DFT results

When NiAs-type nickel bismuthide is calculated with r²SCAN, the unit cell dimension a is 4.122 Å, the c lattice constant is 5.232 Å, the calculated density is 11.55 g/cm^3, the mean nearest-neighbour distance is 2.666 Å, the d_min(Ni–first shell) is 2.616 Å and the maximum distance from Ni to its first-shell neighbors is 2.716 Å. As measured, NiBi (P63/mmc) has a = 4.07, c = 5.36 Å (NiAs type, composition may deviate from nominal). We ran MACE-MPA-0 (machine-learned potential) on LaRu4P12 [Im-3] and found that its average volume per atom is 15.7 Å^3/atom. We ran DFT-LDA on rhombohedral copper chromium disulfide [R3m, No. 160] (biaxial ε_∥ = -2%, (0001) plane) and found that its magnetic moment is 0.74 μ_B/atom. When orthorhombic In6P5As [C222, No. 21] (biaxial ε_∥ = -1.6%, (001) plane) is calculated with GGA-PBE, the average volume per atom is 26.5 Å^3/atom. We ran MACE-MPA-0 (machine-learned potential) on Fe2MnNiB4 [Pm] and found that its ΔH_f is -0.36 eV/atom. We ran r2SCAN+D4 on rhombohedral InBSb2 [R3m, No. 160] (remark: doubtful: it includes the strain energy of another functional's geometry) and found that its ΔH_f is 0.37 eV/atom. We ran GGA-PBEsol on RbScTi2O6 [I-42m] (at 2.5 GPa) and found that its electron effective mass is 1.27 mₑ. We ran GGA-PBEsol on tetragonal ordered AlAs0.5Sb0.5 [P-4m2, No. 115] (ordered variant in P222) and found that its unit cell dimension a is 4.191 Å, its c lattice constant is 5.922 Å, its calculated density is 4.002 g/cm^3 and its mean nearest-neighbour distance is 2.534 Å. When antipolar orthorhombic hafnium oxide is calculated with r²SCAN (remark: doubtful: it includes the strain energy of another functional's geometry), the ΔH_f is -3.92 eV/atom. As measured, HfO2 (phase not stated) has a formation enthalpy of -3.924 eV/atom (298 K). When wurtzite aluminum nitride [P63mc, No. 186] (under biaxial strain of +1% in the (0001) plane, other dimensions fixed) is calculated with GGA-PBEsol, the mean nearest-neighbour distance is 1.906 Å, the d_min(Al–first shell) is 1.906 Å and the maximum distance from Al to its first-shell neighbors is 1.912 Å. When Zr3NbN4 [Cmmm] (+3.38% shear strain between [001] and [010]) is calculated with GGA-PBEsol, the mean nearest-neighbour distance is 2.248 Å, the d_min(N–first shell) is 2.243 Å and the maximum distance from N to its first-shell neighbors is 2.265 Å. When BiNbO4 [Pmn21] is calculated with SevenNet-0+D3(BJ) (machine-learned potential) (remark: doubtful: it relaxed to a cell whose proportions differ from the given one's by over 8%), the ΔH_f is -1.99 eV/atom. When Rb2Cr2O7 [C2/c] is calculated with PET-OMat-S (machine-learned potential), the average volume per atom is 19.4 Å^3/atom. In experiments on Rb2Cr2O7 (C2/c), the volume is 17.69 Å³/atom (diffraction). We ran GGA-PBEsol on trigonal ordered AlP0.5As0.5 [P3m1, No. 156] and found that its min. optical phonon freq. at Γ (imag. as negative) is 82.75 cm^-1 and its average high-frequency dielectric constant is 8.952. We ran r2SCAN+SOC on hexagonal W3NbS8 [P63/mmc, No. 194] (remark: doubtful: it includes the strain energy of another functional's geometry) and found that its ΔH_f is -0.97 eV/atom. We ran GGA-PBE on cubic FeCoLa2O6 [Fm-3m, No. 225] and found that its magnetic moment is 0.50 μ_B/atom. We ran rev-vdW-DF2 on trigonal Zr3Sn3C4Ge2 [P3m1, No. 156] and found that its ΔH_f is 0.20 eV/atom. When orthorhombic ordered Ta0.5Nb0.5P [Imm2, No. 44] is calculated with GGA-PBEsol, the B_0 is 212 GPa. When ilmenite-type zinc metasilicate [R-3, No. 148] is calculated with r²SCAN, the ΔH_f is -2.37 eV/atom. Measurements on ZnSiO3 (phase not stated) find a formation enthalpy of -1260 kJ/mol (298 K). When rhombohedral SbB2N3 [R32, No. 155] (same cell size and shape as AlB2N3) is calculated with r²SCAN, the density of states within about 0.4 eV of the Fermi energy is 0.056 states/eV per atom. When tetragonal Pb2F2ClBr [P4mm, No. 99] is calculated with GGA-PBEsol, the reciprocal of the direction-averaged inverse hole effective mass is 1.302 mₑ. We ran r²SCAN on cubic HgCsBr3 [Pm-3m, No. 221] and found that its calculated density is 5.392 g/cm^3, its mean nearest-neighbour distance is 3.037 Å, its unit cell dimension a is 5.610 Å and its average Hg-site bond length (6 nearest neighbors) is 2.805 Å. In the lab, it shows a = 5.78 Å (perovskite, cubic perovskite cell). When rhombohedral TiPrO3 [R-3c, No. 167] (biaxial ε_∥ = -2%, (0001) plane) is calculated with PET-OMat-S (machine-learned potential), the E_strain is 9.229 meV per atom and the average in-plane normal stress (+ tensile, − compressive) is -5.775 GPa. We ran r²SCAN on tetragonal CoPt2Fe [P4/mmm, No. 123] (remark: without LO-TO splitting) and found that its maximum zone-center phonon frequency (no LO-TO splitting) is 230 cm^-1.